Simulation summary

crystal & symmetry & system & method & remark & net magnetic moment [μB/atom] & observed \\
\hline
tetragonal Al$_{2}$PdIr$_{2}$FeTi$_{2}$ & P$\bar{4}$m2 & +1% biaxial strain in the (001) plane & LAK & - & 0.1 & - \\
HfCo2Au & P4/mmm & - & r²SCAN & - & 0.2 & - \\
orthorhombic AlSn$_{2}$Mn$_{3}$ & Cmmm & - & r²SCAN & not the ground state; doubtful: two programs disagree under PBEsol & 1.8 & - \\
Co5Pt & Cmmm & - & HSE & - & 1.7 & - \\
ScSbNi2O6 & R3 & -1.5% biaxial strain in the (11-20) plane & PBEsol+SOC & not the ground state & 0.4 & - \\
rhombohedral Ag$_{3}$Ni$_{2}$ & R$\bar{3}$m & - & GGA-PBEsol & - & 0.1 & - \\
tetragonal PbTi$_{2}$O$_{2}$ & I4/mmm & - & GGA-PBEsol & - & 0.2 & - \\
MnFe3 & Pm-3m & - & HSE & - & 3.3 & - \\
Mn2SiSe4 & Cmmm & - & optB86b-vdW & - & 0.0 & - \\
triclinic CuGeF$_{6}$ & P$\bar{1}$ & -1.5% biaxial strain in the (001) plane & WC & - & 0.1 & - \\
Sr2CuI6 & C2/m & - & HSE & - & 0.1 & - \\
L12 Pt$_{3}$V & - & +3% uniaxial strain along [001], other dimensions held & HSE & - & 0.3 & unstrained Pt3V (Pm-3m): saturation moment per atom 0.025 μB (4.2 K, high-field magnetization to 150 kOe) \\
Ta2W3Mn & R-3m & - & GGA-PBEsol & - & 0.2 & - \\
cubic ScGd$_{3}$O & Pm$\bar{3}$m & +2.4% biaxial strain in the (001) plane, other dimensions held & GGA-PBEsol & not the ground state & 4.3 & - \\
orthorhombic Al$_{3}$FeMn & Cmcm & - & LDA+SOC & - & 0.3 & - \\
cubic AgMoFr$_{2}$Br$_{6}$ & Fm$\bar{3}$m & - & optB88-vdW & - & 0.3 & - \\
orthorhombic InTl$_{2}$Co$_{4}$Mn & Pmmm & - & HSE & doubtful: the cell isn't fully relaxed & 1.5 & - \\
tetragonal Ni$_{2}$CoFe$_{3}$ & P4/mmm & - & r²SCAN & - & 1.9 & - \\
Sc2VAlN & P4/mmm & - & GGA-PBEsol & - & 0.2 & - \\
Heusler MnCo2Ti & Fm-3m & - & PBEsol+SOC & - & 1.2 & - \\
orthorhombic iron platinum & Amm2 & - & GGA-PBEsol & - & 1.6 & FePt (P4/mmm): saturation moment per atom 1.7 μB (magnetization) \\
MoTeS4 & P2/m & - & DFT-LDA & - & 0.0 & - \\
tetragonal AgMgCo$_{2}$Hf$_{8}$ & I4/mmm & - & PBEsol+SOC & - & 0.1 & - \\
CoMoN2 & P63mc & - & DFT-LDA & - & 0.2 & - \\